How well do first-principles methods describe AuIn2 (Fm-3m)?

### Band gap
| source | value | notes |
|---|---|---|
| MS1 | 0.00 eV | calculated |
| LDA | 0.00 eV | calculated |
| PBEsol+D3 | 0.00 eV | calculated |
| HISS | 0.00 eV | calculated |
| rev-vdW-DF2 | 0.00 eV | calculated |
| r2SCAN+D3(BJ) | 0.00 eV | calculated |
| revPBE+D3(BJ) | 0.00 eV | calculated |
| GGA-PBEsol | 0.00 eV | calculated |
| r²SCAN | 0.00 eV | calculated |
| HSE | 0.00 eV | calculated |
| LDA+SOC | 0.00 eV | calculated |
| WC+SOC | 0.00 eV | calculated |
| GGA-PBE | 0.00 eV | calculated |
| r2SCAN-L | 0.00 eV | calculated |
| lab | 0 eV | a metal, no gap |

### Superconducting temperature
| source | value | notes |
|---|---|---|
| r2SCAN, by Allen and Dynes formula | 0.21 K | calculated |
| r2SCAN, by McMillan's formula | 0.2 K | calculated |
| PBEsol+SOC, by Allen and Dynes formula | 0.14 K | calculated |
| r²SCAN | 0.16 K | calculated |
| PBEsol+SOC | 0.12 K | calculated |
| PBEsol+SOC, by McMillan's formula | 0.14 K | calculated |
| lab | 0.207 K | - |
| lab | 0.21 K | - |
| lab | 0.2 K | approximate value |
| lab | 0.208 K | fixed-point device reference value |

### Volume
| source | value | notes |
|---|---|---|
| GGA-PBEsol | 23.27 Å³/atom | calculated |
| rVV10 | 25.83 Å³/atom | calculated |
| PBEsol+D3(BJ) | 22.22 Å³/atom | calculated |
| SevenNet-l3i5 (machine-learned potential) | 25 Å³/atom | calculated |
| r²SCAN | 23.65 Å³/atom | calculated |
| r2SCAN+D3(BJ) | 23.23 Å³/atom | calculated |
| RPBE+D3 | 24.62 Å³/atom | calculated |
| LAK | 25.52 Å³/atom | calculated |
| BLYP+SOC | 27.57 Å³/atom | calculated |
| LDA | 22.52 Å³/atom | calculated |
| PBEsol+D3 | 22.54 Å³/atom | calculated |
| GGA-PBE | 24.94 Å³/atom | calculated |
| PBE0 | 23.65 Å³/atom | calculated |
| HSE | 23.78 Å³/atom | calculated |
| lab | 22.91 Å³/atom | diffraction |